DFT results

Zn4InScO7 (P63/mmc) was studied in GGA-PBE, where its mass density equals 5.297 g/cm³, its mean nearest-neighbor separation equals 2.012 angstrom, its length of lattice vector a equals 3.383 angstrom, its unit-cell parameter c equals 33.74 angstrom and its average of the 5 shortest interatomic distances from the Sc site equals 2.032 angstrom. rock salt LaO was studied in GGA-PBEsol, where its mass density equals 7.759 g/cm³, its mean nearest-neighbor separation equals 2.550 angstrom, its length of lattice vector a equals 5.099 angstrom and its average of the 6 shortest interatomic distances from the O site equals 2.550 angstrom. Experimentally, it has a = 5.144 Å (powder). rhombohedral ScNiO₃ (R3, no. 146) was studied in GGA-PBEsol (remark: doubtful: the cells may be in different spin or electronic states, so their differences needn't come from the stated change), where its mass density equals 4.948 g/cm³, its mean nearest-neighbor separation equals 1.957 angstrom, its length of lattice vector a equals 5.116 angstrom, its unit-cell parameter c equals 13.47 angstrom and its average of the 6 shortest interatomic distances from the Sc site equals 2.118 angstrom. hexagonal MoSnSe₄ (P-6m2, no. 187) was studied in rev-vdW-DF2, where its mass density equals 6.393 g/cm³, its mean nearest-neighbor separation equals 2.658 angstrom, its length of lattice vector a equals 3.521 angstrom, its unit-cell parameter c equals 12.84 angstrom and its average of the 6 shortest interatomic distances from the Sn site equals 2.726 angstrom.